Computed values

Q: What does MACE-MPA-0 (machine-learned potential) give for tetragonal CaRhAlSi₂ in I-4m2?
A: The V/N is 17.0 Å3/atom.

Task: estimate the MACE-MPA-0 (machine-learned potential) result for tetragonal PtNi₃Ge₂ in P4mm.
Answer: V/N 13.3 Å3/atom

Q: What does SevenNet-l3i5 (machine-learned potential) give for rhombohedral MgCaO₂ in R-3m (under biaxial strain of -0.8% in the (0001) plane)?
A: The V/N is 11.7 Å3/atom.

Task: estimate the PBEsol result for trigonal CaMg₂Sb₂O₈ in P-3.
Answer: V/N 16.1 Å3/atom

Q: What does PET-OMAD-S (machine-learned potential) give for monoclinic ScBiO₃ in Cc (under biaxial strain of +3% in the (001) plane)?
A: The V/N is 14.0 Å3/atom.
In the lab, unstrained ScBiO3 (C2) shows a volume of 13.73 Å³/atom (diffraction).

Q: What does AM05 give for trigonal Ru₇Rh₂ in P-31m?
A: The V/N is 13.3 Å3/atom.

Task: estimate the r2SCAN result for perovskite GdScO₃ (+2% uniaxial deformation along [100]).
Answer: V/N 12.6 Å3/atom
In the lab, unstrained GdScO3 (Pnma) shows a volume of 12.47 Å³/atom (diffraction).

Q: What does PET-OMat-S (machine-learned potential) give for tetragonal Cd₅S₂Se₂Te in I-4m2?
A: The V/N is 29.5 Å3/atom.

Task: estimate the HSE06 result for monoclinic Zr₄Fe₂Pt₂Bi₃Sb in C2.
Answer: V/N 20.7 Å3/atom

Task: estimate the r2SCAN result for zinc-blende CdTe in F-43m.
Answer: V/N 35.3 Å3/atom
When it is measured, the volume is 34.01 Å³/atom (diffraction).

Task: estimate the BEEF-vdW result for tetragonal LaCu₂Zn₂ in I4/mmm (under biaxial strain of +2% in the (110) plane).
Answer: V/N 19.3 Å3/atom

Q: What does r2SCAN give for AlGa2P2Sb in Cm (+2% biaxial strain in the (100) plane)?
A: The V/N is 23.6 Å3/atom.

Task: estimate the r2SCAN result for cubic Sr₈RuRh₃ in Pm-3m.
Answer: V/N 32.1 Å3/atom

Q: What does rVV10 give for monoclinic AsSeBr in P2₁/m?
A: The V/N is 27.2 Å3/atom.

Task: estimate the PET-OMat-S (machine-learned potential) result for trigonal Si₇Ge₉ in P3m1 (+2.4% uniaxial deformation along [0001]).
Answer: V/N 22.6 Å3/atom

Task: estimate the PET-MAD-S 1.6 (machine-learned potential) result for rhombohedral SrCaBi₂O₆ in R3 (under biaxial strain of -0.75% in the (10-10) plane).
Answer: V/N 15.1 Å3/atom

Q: What does GFN1-xTB (tight binding) give for rucklidgeite (PbBi₂Te₄)?
A: The V/N is 30.3 Å3/atom.

Q: What does PET-OMat-S (machine-learned potential) give for tetragonal Ta₄GaGe in I422?
A: The V/N is 17.1 Å3/atom.

Task: estimate the r2SCAN result for rhombohedral BSiSbN₄ in R3.
Answer: V/N 14.6 Å3/atom

Task: estimate the r2SCAN result for tetragonal ScInN₂ in P4/nmm (under biaxial strain of -1.5% in the (001) plane).
Answer: V/N 11.9 Å3/atom

Q: What does r2SCAN give for LaAg5 in P6/mmm?
A: The V/N is 21.2 Å3/atom.

Q: What does PET-OMAD-S (machine-learned potential) give for Pb3P4 in P-43m?
A: The V/N is 25.8 Å3/atom.

Task: estimate the LAK result for SrBiAsO6 in P312.
Answer: V/N 14.5 Å3/atom

Q: What does r2SCAN give for hexagonal CdB₂ in P6/mmm?
A: The V/N is 11.1 Å3/atom.